DFT results

HSE12s run on rhombohedral Na2MnTeO6 (R3, no. 146) finished: theoretical maximum gap around the Fermi energy = 4.273 eV, theoretical energy separation between the highest filled and lowest empty states = 4.273 eV, maximum local spin moment = 2.898 Bohr magnetons
HISS+SOC run on rhombohedral TiSe2 (titanium diselenide) (R-3m, no. 166), free-standing 2D crystal, 1L (remark: doubtful) finished: theoretical energy gap = 0.21 eV; vs lab value: TiSe2 (normal phase, 3 trilayers, P-3m1): band gap = 0.04 eV (few layers, film, 3 layers, 300 K, ARPES lineshape fitting)
r²SCAN run on rhombohedral CsBiSTe (R3m, no. 160), neutral v_{Cs} center, 28-site supercell, all Δμ = 0 relative to the elemental phases finished: formation energy = 3.13 eV
r²SCAN run on tetragonal Hf2PdAu3 (110) surface (P4mm, no. 99), 7.4-Å-thick slab finished: average distance from each atom to its closest neighbor = 2.799 Å, distance between the top and bottom atomic planes of the slab = 5.063 Å, shortest interatomic distance d_min = 2.695 Å